DFT results

formula & symmetry & case & lab value & theory & remark & result \\
\hline
alpha-manganic oxide & Ia-3, no. 206 & - & - & r2SCAN & the magnetic order is undecided & magnetic moment per atom 1.60 Bohr magnetons per atom \\
Si2SeS & Pmc21 & - & - & HSE06 & - & theoretical direct gap E$_g$^dir 1.44 eV \\
BIr$_6$Ti$_2$ & Fm-3m, no. 225 & - & - & r2SCAN & - & mass per unit volume 16.98 g/cc; energy relative to competing phases 5 meV atom⁻¹; cohesive energy of the solid 7.24 eV atom⁻¹; density of states at the Fermi level 0.33 per eV per atom \\
Al$_8$Cu$_8$MgS$_{32}$Zn$_{15}$ & I-4, no. 82 & - & - & B3LYP & - & mass per unit volume 3.55 g/cc; energy relative to competing phases 1 meV atom⁻¹ \\
Ti2S & Pnnm & compare: elements & volume 14.72 Å³/atom (diffraction) & PBEsol & - & V$_0$ (PBEsol) 14.17 Å³ per atom; energy of formation ΔE$_f$ (GGA-PBEsol) -1.230 eV atom⁻¹ \\
rubidium tetraperoxoniobate (Rb$_3$Nb(O$_2$)$_4$) & I-42m, no. 121 & - & - & HSE06 & - & theoretical direct gap E$_g$^dir 4.81 eV \\
GaSi$_{64}$ & P-43m, no. 215 & - & - & r2SCAN & - & mass per unit volume 2.38 g/cc; energy relative to competing phases 48 meV atom⁻¹; cohesive energy of the solid 4.59 eV atom⁻¹; density of states at the Fermi level 0.11 per eV per atom \\
Co$_6$Sc$_{12}$Te & Im-3, no. 204 & (110) face & - & r2SCAN & on (110), C next to Co and Sc, H to Co & r2SCAN CH$_4$* dissociation barrier 0.68 eV; ΔE‡_diss from CH$_4$(g) (r²SCAN) 0.481 eV; transition-state (TS) energy for CH$_4$ splitting at the r2SCAN level 0.48 eV \\
AgAsPtS$_2$ & Cmc2$_1$, no. 36 & (130) face & - & r2SCAN & - & specific surface energy 0.67 J/m2 \\
Pt$_3$Sn$_2$ & P6$_3$/mmc, no. 194 & - & - & r2SCAN & - & mass per unit volume 14.07 g/cc; energy relative to competing phases 111 meV atom⁻¹; cohesive energy of the solid 5.12 eV atom⁻¹; density of states at the Fermi level 0.52 per eV per atom \\
NaErF4 & I41/amd & - & - & r2SCAN & 4f levels left out & theoretical direct gap E$_g$^dir 7.83 eV \\
B$_2$Ta$_2$Ti & P4/mbm, no. 127 & (201) face & - & r2SCAN & - & ΔE_H* (r2SCAN) -1.216 eV \\
wolframite-type gallium orthotantalate & P2/c, no. 13 & copper at an interstitial site & - & r2SCAN, against HSE06's band edges & - & donor ionisation energy (E$_C$ − E$_D$) 0.57 eV; energy separation between the deepest defect level and the nearest band edge 2.23 eV \\
RuTa$_6$W$_3$ & P2$_1$/m, no. 11 & (10-2) face & - & r2SCAN & on (10−2), next to Ta & r2SCAN H$_2$O* dissociation barrier 0.33 eV; transition-state (TS) energy for H$_2$O splitting at the r2SCAN level -0.54 eV \\
In$_2$MgO$_6$Sn & R3, no. 146 & - & - & r2SCAN & - & V/N 11.9 Å³ per atom \\
Cu$_2$HPd$_2$ & P4/mmm, no. 123 & - & - & r2SCAN+rVV10 & - & magnetic moment per atom 0.00 Bohr magnetons per atom \\